formula  symmetry  system  method  remark  result  experimental value
zircon-type TmPO4  -  -  RPBE  -  volume 12 Å³/atom  volume 11.62 Å³/atom (diffraction)
rutile MgF2  P42/mnm  -  BLYP  -  lattice constant a 4.719 Å; lattice constant c 3.100 Å  a = 4.621, c = 3.05 Å (sellaite, rutile type, 291 K, X-ray diffraction)
LuSi  Cmcm  -  HSE06  -  volume 20 Å³/atom  -
SrBi2O6  P-31m  -  HSE06+D3  -  lattice constant a 5.514 Å; lattice constant c 5.258 Å  a = 5.541, c = 5.34 Å (diffraction)
BeSO4  I-4  -  RPBE  -  lattice constant a 4.687 Å; lattice constant c 7.041 Å  a = 4.493, c = 6.894 Å (tetragonal)
Mn5Si3-type Ti5Si3  -  -  AM05  -  elastic constant C33 289 GPa; elastic constant C44 101 GPa; elastic constant C66 91.5 GPa  C33 268 GPa (hexagonal Ti5Si3, 298 K), C44 93 GPa (hexagonal Ti5Si3, 298 K), C66 89.3 GPa (single crystal, rectangular parallelepiped resonance)
NASICON-type RbTi2(PO4)3  -  -  HSE06+D3  -  energy of formation -2.7 eV/atom  -
YbIn3  Pm-3m  -  HSE06  -  Debye temperature 201 K  -
CsH2PO4  P21/m  -  vdW-DF-cx  -  isotropic shear modulus 11.1 GPa; isotropic Young's modulus 28.7 GPa; isotropic Poisson's ratio 0.294; elastic constant C11 85.7 GPa; elastic constant C12 11.1 GPa; elastic constant C13 9.3 GPa  -
rock-salt RbI  Fm-3m  on the r2SCAN+rVV10 structure  DD-RSH-CAM with spin-orbit coupling  -  theoretical least direct gap 6.38 eV  band gap 6.1 eV (rocksalt)
GdRu2  P63/mmc  -  PBE  -  spin moment of Gd 6.99 μB; spin moment of Ru 0.17 μB  -
zinc-blende AlAs  -  -  HSE06+D3  -  bulk modulus 82 GPa  bulk modulus 74 GPa (X-ray diffraction in a diamond anvil cell)
AgCd2GaS4  Pmn21  -  PBE0  -  energy of formation -0.7 eV/atom  -
Ce2O3  P-3m1  -  MS2  in its own antiferromagnetic order  net moment 0.0 μB/atom  -
AsSeI  P21/c  -  HSEsol  -  volume 30 Å³/atom  volume 30.09 Å³/atom (diffraction)
sphalerite ZnTe  -  -  AM05  -  longitudinal speed of sound 3.76 km/s; transverse speed of sound 2.09 km/s; Debye temperature 225 K  longitudinal speed of sound 3.8 km/s (298 K), Debye temperature 225.3 K (from elastic constants, ultrasonic elastic constants at low temperature)